Computed values

monoclinic HfGe3O8 (P2/m, #10) by DFT (PBE) -> theoretical smallest direct gap 1.294 eV
Al2AsSb (P-4m2), -1% biaxial strain in the (001) plane by MACE-MPA-0 (machine-learned potential) -> energy relative to the unstrained cell 1.263 meV/atom, mean in-plane stress, positive in tension -0.772 GPa
Fe3Co5Pt8 (Amm2) by PET-OMat-S (machine-learned potential) -> volume 13.2 Å³ per atom
trigonal Ta2ZrB3 (P-3m1, #164), at the lattice parameters of ZrTa2C3 by DFT (PBEsol) -> mean distance to the nearest neighbour 2.242 Å, mean distance from the B site to its 6 nearest neighbours 2.256 Å
monoclinic GeSi3O8 (C2, #5), biaxial ε_∥ = -1%, (001) plane by GLLB-SC -> theoretical band gap 8.10 eV
monoclinic TaInCl8 (P2, #3), biaxial ε_∥ = +0.75%, (010) plane by HSE06@PBE -> theoretical smallest direct gap 4.200 eV
orthorhombic GaInHgTe4 (Aem2, #39) by optB88-vdW (remark: doubtful: the gap is so narrow that the bands may be inverted) -> mean electron effective mass 0.04 electron masses
trigonal Al2InP3 (P3m1, #156), under uniaxial strain of +2% in the [1-100] direction by DFT (PBE) -> static dielectric constant 11.6
Au3Ga3Bi2 (Pmm2) by DFT (PBE) -> volume 25.0 Å³ per atom
GeBiInS4, sheet by DFT-LDA (remark: doubtful) -> ionization potential 6.04 eV
rock-salt InN by optB88-vdW -> shear modulus (Hill average) 97.91 GPa, Young's modulus (Hill average) 244.3 GPa, elastic constant C11 259.7 GPa, elastic constant C12 112.0 GPa, elastic constant C44 118.2 GPa
hexagonal AlI3O9 (P63, #173) by DFT (PBE) -> density 4.747 g/cm³, mean distance to the nearest neighbour 1.842 Å, lattice constant a 9.071 Å, lattice constant c 5.416 Å, mean distance from the Al site to its 6 nearest neighbours 1.929 Å
tetragonal Al4NiPt2Co (I4mm, #107) by r²SCAN+rVV10 (remark: doubtful: it includes the strain energy of another functional's geometry) -> formation energy -0.83 eV per atom
trigonal HfSrS3 (P3m1, #156) by DFT (PBEsol) -> lowest optical phonon at the zone centre (negative if imaginary) 85.49 cm⁻¹
orthorhombic AgScSe2 (P212121, #19), at the lattice parameters of LuAgSe2 by r2SCAN meta-GGA -> hole mass (harmonic mean over directions) 0.591 m_e
δ-HfN by DFT (PBE) -> volume 11.7 Å³ per atom [observed: volume 11.53 Å³/atom (diffraction)]
cubic antiperovskite PbCa3O by CHGNet 0.3.0 (machine-learned potential) -> bulk modulus 63 GPa
δ-TiN, under uniaxial strain of -0.5% in the [001] direction by DFT-LDA -> lowest optical phonon at the zone centre (negative if imaginary) 549.0 cm⁻¹
trigonal Zn2SbBr (P3m1, #156) by DFT (PBE) -> density of states within about 0.2 eV of the Fermi level 0.152 states/eV per atom
rhombohedral Fe3RuC4 (R3, #146), biaxial ε_∥ = -1.5%, (11-20) plane by AM05 (remark: doubtful: the gap is so narrow that the bands may be inverted) -> mean electron effective mass 1.35 electron masses
rhombohedral NbMoCN (R3m, #160) by MACE-MPA-0 (machine-learned potential) (remark: without LO-TO splitting) -> highest zone-center phonon frequency 455 cm⁻¹
orthorhombic Au2Cs2Br5I (Fmm2, #42) by DFT (PBE) -> density 5.084 g/cm³, mean distance to the nearest neighbour 2.827 Å, lattice constant a 11.45 Å, lattice constant b 11.89 Å, lattice constant c 11.38 Å, mean distance from the I site to its first shell of neighbours 2.704 Å
CdI2, nanosheet by vdW-DF2 -> electron affinity 4.51 eV
monoclinic LiAuTe4 (P2/c, #13) by MACE-MPA-0 (machine-learned potential) -> shear modulus (Hill average) 8.57 GPa, Young's modulus (Hill average) 22.92 GPa, Poisson's ratio (Hill average) 0.338, longitudinal speed of sound in a polycrystal 2.311 km/s, transverse speed of sound in a polycrystal 1.144 km/s, elastic Debye temperature 122.8 K